Simulation summary

DFT (r2SCAN) gives Rb2ZnGeSe4 (I-42m) (under biaxial strain of -2% in the (100) plane) an average volume per atom of 27.7 Å³/atom.

HISS gives L10 MnPd (P4/mmm) an average volume per atom of 15.7 Å³/atom. When it is measured, the volume is 14.84 Å³/atom (diffraction).

OFR2 gives Y2PdN2 (I4/mmm) (remark: doubtful: it includes the strain energy of another functional's geometry) a formation energy from the elements of -1.59 eV atom⁻¹.

r2SCAN+D3(BJ) predicts that CdZn4SeTe4 (Imm2) has an average high-frequency dielectric constant of 7.583 and a polarization-averaged long-wavelength refractive index of 2.754.

r2SCAN+rVV10 gives VMn2 (C2/m) (remark: doubtful) a magnetic moment per atom of 1.36 μB/atom.

PET-OMat-S (machine-learned potential) gives SnSi7 (Cm) (under biaxial strain of +1.6% in the (001) plane) an average volume per atom of 22.5 Å³/atom.

DFT-PBEsol predicts that InGa2N2As (P3m1) (P = 15 GPa) has a near-Fermi-level density of states (DOS, window half-width ≈ 0.2 eV) of 0.093 states/eV per atom.

DFT-PBEsol predicts that Cu5In (C2/m) (under biaxial strain of +1.5% in the (001) plane) (remark: without LO-TO splitting) has a highest optical phonon frequency at Γ of 237 cm⁻¹.

SevenNet-0 (machine-learned potential) gives CsRbGeF4Br2 (I-4m2) a transverse wave speed c_T in a polycrystalline solid of 0.783 km/s and a Debye temperature (elastic) of 87.28 K.

PET-OMat-S (machine-learned potential) predicts that Cd3Hg2SeTe4 (R3m) has a formation energy from the elements of -0.36 eV atom⁻¹.

DFT (LDA) gives CdZnGe2Sb4 (I-4) (on the lattice of CdZnSn2Sb4) a calculated bandgap energy of 0.00 eV.

DFT (r2SCAN) gives HgInNO (Pmc21) a calculated bandgap energy of 0.00 eV.